- ordered BiSbS1.5Se1.5 [R3m]: TM calculated energy gap 0.56 eV
- Li2BaTiO4 [I-42m]: DD-r2SCANH calculated energy gap 7.49 eV
- RbIF [I4/mmm]: PBEsol calculated energy gap 1.40 eV
- Cs2K2Mg4SbAs3 [I4mm], +0.75% biaxial strain in the (001) plane: DD-r2SCANH calculated energy gap 2.10 eV
- BaRh2O6 [P-31m], in the unit cell of CaRh2O6: r2SCAN calculated energy gap 0.00 eV
- Li2GeSe3 [Imm2]: HSE06 calculated energy gap 1.52 eV
- BaTa2O6 [P-31m]: N12-SX calculated energy gap 6.08 eV [expt.: BaTa2O6 (orthorhombic): band gap = 4.1 eV]
- TaW [Fd-3m]: HSE06 calculated energy gap 0.00 eV
- MgZrN2 [R-3m], external pressure of 15 GPa: PBEsol calculated energy gap 0.84 eV
- Ga2AlBP4 [P3m1]: HSE06 calculated energy gap 1.40 eV
- SrTiN2 [I-42d]: HSE06 calculated energy gap 3.63 eV [expt.: SrTiN2 (P4/nmm): band gap = 1.63 eV (polycrystal, optical absorption edge)]
- PtPd5 [P-6m2]: PBEsol calculated energy gap 0.00 eV
- Al3As2Sb [P3m1], +2% biaxial strain in the (0001) plane, other dimensions held: RS-DDH calculated energy gap 1.10 eV
- LaAgCdP2 [P3m1]: HSE06 calculated energy gap 1.19 eV
- MgV2S6 [C2/m], under biaxial strain of +1.5% in the (001) plane: SOGGA11-X calculated energy gap 3.21 eV
- Ti2AlN [P63/mmc], uniaxially strained by +1% along [1-100]: HSE06 calculated energy gap 0.00 eV [expt.: unstrained Ti2AlN (MAX phase, P63/mmc): band gap = 0 eV (a metal, no gap)]
- ordered In0.5Ga0.25Al0.25Sb0.25As0.5P0.25 [Cm]: r2SCAN calculated energy gap 0.33 eV
- Li2O [Fm-3m], uniaxially strained by +4.5% along [111]: PBEsol calculated energy gap 4.76 eV [expt.: unstrained Li2O (Fm-3m): band gap = 8.0 eV (single crystal)]
- BeSe [P4/nmm], -0.5% uniaxial strain along [100]: HISS calculated energy gap 3.91 eV [expt.: unstrained BeSe (F-43m): band gap = 4.0 eV]
- YB6 [Pm-3m]: HSE06 calculated energy gap 0.00 eV
- BaNiZnBr6 [P312]: LDA calculated energy gap 0.70 eV
- B3PAsSb [Cm]: mBJ calculated energy gap 1.18 eV
- ordered In0.75Al0.25As0.5Sb0.5 [P3m1], uniaxially strained by -2% along [0001]: PBEsol calculated energy gap 0.00 eV
- 4H-SiC, under biaxial strain of -1% in the (10-10) plane: r2SCAN calculated energy gap 2.57 eV [expt.: unstrained SiC (4H, P63mc): band gap = 3.2 eV (indirect)]